Calculated properties

MEAM (force field) run on α-Fe (110) surface, film thickness 10.0 Å finished: surface energy per unit area = 2.3 J/m² [experiment: Fe (δ, Im-3m): mean surface energy 2.22 J/m² (high temperature, near melting point)]
vdW-DF-cx run on MgO (Fm-3m), (001) surface, 8.4 Å film finished: theoretical bandgap = 3.8 eV [experiment: bulk MgO (Fm-3m): band gap 7.6 eV]
rev-vdW-DF2 run on HfTiSi4 (Amm2), neutral antisite Hf on the Ti sublattice (HfTi), 30 atoms per supercell finished: electronic density of states near the Fermi level (within about 0.4 eV) = 0.267 states/eV per atom
optB88-vdW run on BaGa2As2 (P21/c), (010) surface, 20.2 Å film finished: CBM depth below vacuum = 3.6 eV
HSE06@PBE run on NaLiTaNbO6 (R3) finished: theoretical largest eigenvalue gap in the neighborhood of the Fermi level = 6.152 eV, theoretical E_LUMO − E_HOMO = 6.152 eV
rev-vdW-DF2 run on In2ClBr (Amm2), atomically thin sheet, 3 layers thick (remark: doubtful) finished: IP = 4.7 eV
DFT-PBEsol run on Fe2CoPd (110) surface (P4/mmm), film thickness 5.7 Å (remark: doubtful) finished: spin polarization near the Fermi level = -59.39 %
DFT-PBEsol run on SnGeSc2Te5 (Cm) finished: theoretical bandgap = 0.4 eV
optB88-vdW run on Ge2SiN4 (Pm) (remark: doubtful: it includes the strain energy of another functional's geometry) finished: enthalpy of formation = -0.5 eV per atom
DFT-PBE run on Cr2AsSb (11-20) surface (P-6m2), film thickness 5.7 Å finished: electronic density of states near the Fermi level (within about 0.2 eV) = 0.556 states/eV per atom, spin polarization near the Fermi level = 55.47 %, largest local magnetic moment (spin contribution) = 3.263 Bohr magnetons
DFT-PBEsol run on Ir3Co5 (Fmm2), Au substituting for Ir (AuIr) (site 1 of 2), 8.33% gold, -3.6% biaxial epitaxial strain on (100), i.e. {11-20} referred to the hexagonal parent cell finished: a-axis length = 5.405 Å, length of lattice vector b = 7.999 Å, c-axis lattice parameter = 8.534 Å, mean distance between the dopant and its 12 nearest neighbours = 2.579 Å, change in cell volume per atom = 0.754 %
DFT-PBEsol run on Co (Fm-3m) finished: electronic density of states near the Fermi level (within about 0.2 eV) = 1.139 states/eV per atom, mean magnitude of the group velocity on the Fermi surface = 3.767 10⁵ m/s, spin polarization near the Fermi level = -74.10 %, largest local magnetic moment (spin contribution) = 1.631 Bohr magnetons [experiment: Co (cubic close-packed (fcc), nanocrystalline, Fm-3m): ordered moment 1.8 μB (film, 21.6 nm, for Co, 300 K, SQUID magnetometry)]